Calculated properties

| compound | symmetry | case | functional | remark | result | measured |
|---|---|---|---|---|---|---|
| C7H3ClN2O2 | P-1 | at 4.5 gigapascals | DFT (LDA) | - | electron effective mass 4.27 mₑ | - |
| rhombohedral Bi2Te3 | - | +1.6% uniaxial strain parallel to [0001] | HISS | - | computed minimum direct band gap 1.074 eV; hole effective mass (harmonic mean over directions) 0.211 mₑ | unstrained Bi2Te3 (R-3m): smallest direct gap = 0.18 eV, hole mass = 0.21 m_e (300 K) |
| CO2 | Pbcn | - | HSE06+D3(BJ) | - | computed band-gap energy 8.45 eV | - |
| Sb2CrO2S3 | I4/mmm | alternating spin-up and spin-down (101) planes | hybrid DFT (HSE06) | - | computed band-gap energy 0.00 eV | - |
| Ag3PO4 | P-43n | +0.75% biaxial strain in the (001) plane | DFT (r2SCAN) | - | lowest photon energy hν with α ≥ 10 μm⁻¹ 4.117 eV; reflectivity at 589 nm 12.56 %; refractive index at a wavelength of 589 nm 2.096; imaginary refractive index (589 nm) 0.058; refractive index at a wavelength of 193 nm 2.016; imaginary refractive index (193 nm) 0.957 | unstrained Ag3PO4 (P-43n): refractive index = 1.975 (powder, at 589 nm, grain immersion in index oils) |
| ZnCdGe2P2As2 | C2 | - | hybrid DFT (HSE06) | - | computed minimum direct band gap 1.331 eV; hole effective mass (harmonic mean over directions) 0.176 mₑ | - |
| Ni3GeS4 | Pmm2 | - | DFT (PBEsol) | - | near-Fermi-level density of states (DOS, window half-width ≈ 0.2 eV) 0.728 states/eV per atom; polycrystalline shear modulus in the Voigt-Reuss-Hill approximation 23.96 GPa; VRH-averaged elastic modulus E 66.54 GPa; Poisson's ratio νH in the Hill approximation 0.389; longitudinal wave speed cL in a polycrystal 5.242 km s⁻¹; transverse elastic wave velocity in the polycrystal 2.236 km s⁻¹ | - |
| Ba2DyBiO6 | Fm-3m | at 4 gigapascals | DFT (PBEsol) | - | net spin moment 0.50 μ_B/atom | - |
| Cs3MoO3H3 | R3 | +1% uniaxial strain parallel to [1-100] | DFT (PBEsol) | doubtful | hole effective mass (harmonic mean over directions) 9.044 mₑ | - |
| Cd2PCl | R3m | - | DFT (r2SCAN) | - | formation energy per atom -0.50 eV/atom | - |
| PtCu | C2 | - | r2SCAN+rVV10 | doubtful: the k-mesh, or the interpolation on it, may be too coarse | near-Fermi-level density of states (DOS, window half-width ≈ 0.2 eV) 0.620 states/eV per atom | - |
| SeO2 | Pmc21 | under biaxial strain of +2% in the (010) plane, other dimensions fixed | HSE06+D3 | - | average nearest-neighbour interatomic distance 1.676 Å; distance from oxygen to the closest atom in its first coordination shell 1.614 Å; maximum distance from O to its first-shell neighbors 1.798 Å | - |